{"formula": "half-Heusler HfPtGe", "case": "ε_[001] = +0.8%, uniaxial", "xc": "GGA-PBEsol", "remark": "doubtful", "mean electron mass [electron masses]": 1.00}
{"formula": "lanthanum hexaboride (LaB6)", "sg": "#221", "case": "ε_[001] = +2%, uniaxial", "xc": "GGA-PBE", "calculated band gap [eV]": 0.00}
{"formula": "AlBP2", "sg": "#160", "xc": "GGA-PBE", "calculated smallest direct gap [eV]": 1.434}
{"formula": "B2 CoAl", "sg": "Pm-3m", "case": "at 9 GPa", "experiment": "CoAl (Pm-3m) at ambient pressure: bulk modulus 162 GPa", "xc": "PET-OMAD-S (machine-learned potential)", "bulk modulus [GPa]": 220}